DFT results

NbScO4 in No. 115; mBJ; theoretical band gap: 2.83 eV; vs measured: NbScO4 (P2/c): optical gap = 4.8 eV (from a fit with excitons, not a Tauc plot, at room temperature, by diffuse reflectance, on a powder)